Calculated properties

crystal & symmetry & theory & remark & result & observed \\
\hline
CrC6O6 & Pnma & LAK & - & calculated minimum direct band gap 3.64 eV & - \\
CoS2 & Pa-3 & HSE06 & - & V/N 14.8 Å3/atom & volume = 14.16 Å³/atom (295 K, diffraction) \\
tetragonal calcium wolframate & - & BEEF-vdW & - & elastic stiffness coefficient c$_{33}$ 106 GPa; elastic stiffness coefficient c$_{44}$ 28.6 GPa; elastic stiffness coefficient c$_{66}$ 35.2 GPa & C33 = 132.4 GPa (1.5 K, ultrasound velocities), C44 = 33.5 GPa (tetragonal, single crystal, 298 K), C66 = 44.9 GPa (single crystal, 293 K) \\
orthorhombic Ag2SO4 & Fddd & PBE0 & - & calculated minimum direct band gap 4.04 eV & - \\
cubic GaV$_{4}$S$_{8}$ & - & PBEsol & - & magnetization M 0.04 μB per atom & saturation moment per atom = 0.062 μB \\
gray arsenic & R-3m & r2SCANh & it relaxed far from the starting structure & bulk modulus B 21 GPa & bulk modulus = 63.1 GPa (298 K) \\
dwornikite (NiSO$_{4}$·H$_{2}$O) & - & vdW-DF3-opt2 & - & elastic stiffness coefficient c$_{33}$ 101 GPa; elastic stiffness coefficient c$_{44}$ 37.9 GPa; elastic stiffness coefficient c$_{66}$ 22.6 GPa & - \\
CoB & Pnma & optB86b-vdW & - & magnetization M 0.00 μB per atom & - \\